Simulation summary

orthorhombic palladium monosilicide (Cmcm)
functional: HSE06
D(E) averaged from about 0.2 eV below to about 0.2 eV above EF: 0.242 states/eV per atom
Fermi-surface average of vF: 6.637 10⁵ m/s

rhombohedral Sr3Lu4O9 (R3)
functional: PBEsol
mean atomic volume: 15.2 Å^3/atom

MgLi4P2 (P42/mnm)
functional: r2SCAN
formation energy per atom: -0.71 eV atom⁻¹

Zr2TiAu (P4/mmm)
functional: MS1
mean atomic volume: 19.9 Å^3/atom

monoclinic YClBr2 (C2/m), +0.75% equibiaxial strain in (001)
functional: PET-MAD-S 1.6+D3(BJ) (machine-learned potential)
remark: without LO-TO splitting
maximum zone-center phonon frequency (no LO-TO splitting): 261 cm^-1

LaAgOSe (P4/nmm), +2% uniaxial strain along [001]
functional: r2SCAN
cell length a: 4.109 angstrom
c-axis lattice parameter: 9.609 angstrom
mass per unit volume: 6.997 g/cm³
average nearest-neighbour interatomic distance: 2.588 angstrom
shortest O–neighbor distance in the first coordination shell: 2.391 angstrom
largest O–ligand distance in the first coordination shell: 2.391 angstrom
experimental value: unstrained LaAgOSe (P4/nmm): a = 4.125, c = 9.3 Å

tetragonal Zn3SnSeTe3 (P4/mmm)
functional: LDA
calculated band gap Eg: 0.00 eV

orthorhombic YPdZn2Al (Imm2)
functional: PBEsol
mean atomic volume: 17.8 Å^3/atom

orthorhombic ordered Na0.8Cs0.2I (Immm)
functional: HSE06
mass per unit volume: 3.580 g/cm³
average nearest-neighbour interatomic distance: 3.242 angstrom
cell length a: 4.676 angstrom
b-axis lattice constant: 7.091 angstrom
c-axis lattice parameter: 24.04 angstrom
mean Cs-site bond distance (CN = 6): 3.666 angstrom

cubic ZnLaYAl (F-43m)
functional: PBEsol
formation energy per atom: -0.34 eV atom⁻¹

monoclinic Ba2Cu3AgO4 (C2/m), +2% axial strain along [010] at fixed cross-section
functional: DD-RSH-CAM+SOC
calculated Eg^dir: 3.627 eV

monoclinic K2AcLaSe4 (P2/m)
functional: HSE06
remark: doubtful: it includes the strain energy of another functional's geometry
formation energy per atom: -2.03 eV atom⁻¹

CoNiB2 (Amm2), at 12 GPa
functional: r2SCAN
cell length a: 2.936 angstrom
b-axis lattice constant: 2.849 angstrom
c-axis lattice parameter: 7.143 angstrom
mass per unit volume: 7.742 g/cm³
average nearest-neighbour interatomic distance: 1.909 angstrom
shortest Co–neighbor distance in the first coordination shell: 2.046 angstrom

tetragonal MgZnGeSiP4 (I-4)
functional: LDA
formation energy per atom: -0.30 eV atom⁻¹

trigonal Ga3AlAs2Sb2 (P3m1), -3% equibiaxial strain in (11-20)
functional: LDA
calculated band gap Eg: 0.00 eV

rhombohedral Sr2CoCu (R3m)
functional: MACE-MPA-0 (machine-learned potential)
lowest optical-branch frequency at the BZ center (negative for an imaginary mode): 72.92 cm^-1

PdP2O6 (Pmna), +3% uniaxial strain along [100], other dimensions held
functional: MACE-MPA-0 (machine-learned potential)
E(ε) − E(0): 4.843 meV atom⁻¹
uniaxial stress σ (positive in tension): 3.379 GPa

trigonal LiFeO6Cl (P312)
functional: r2SCAN
lowest optical-branch frequency at the BZ center (negative for an imaginary mode): 206.5 cm^-1

tetragonal BaMgO2 (P4/nmm)
functional: MACE-MPA-0 (machine-learned potential)
remark: without LO-TO splitting
maximum zone-center phonon frequency (no LO-TO splitting): 500 cm^-1

rhombohedral AgSiP (R3m)
functional: SOGGA
lowest optical-branch frequency at the BZ center (negative for an imaginary mode): 72.90 cm^-1

gallium(III) antimonide
functional: PBEsol
arithmetic mean of the Voigt and Reuss shear moduli: 30.54 GPa
Young's modulus (Voigt–Reuss–Hill average): 76.49 GPa
C11: 80.20 GPa
C12: 37.07 GPa
C44: 38.57 GPa
Poisson's ratio νH in the Hill approximation: 0.252
experimental value: shear modulus 34.2 GPa (isotropic average of measured elastic constants), Young's modulus 76 GPa (sphalerite), C11 88 GPa, C12 41.43 GPa (zinc blende), C44 43.2 GPa (cubic), Poisson's ratio 0.248 (isotropic average of measured elastic constants)

monoclinic CdSbO2F (P21/m)
functional: r2SCAN
remark: doubtful: it includes the strain energy of another functional's geometry
formation energy per atom: -1.75 eV atom⁻¹

monoclinic Mg4ZnCdS6 (C2/m)
functional: MACE-MPA-0 (machine-learned potential)
incompressibility: 70 GPa

chalcopyrite Ga0.5Al0.5P
functional: WC
remark: doubtful: it includes the strain energy of another functional's geometry
energy relative to the P-4m2 phase: -0.84 meV atom⁻¹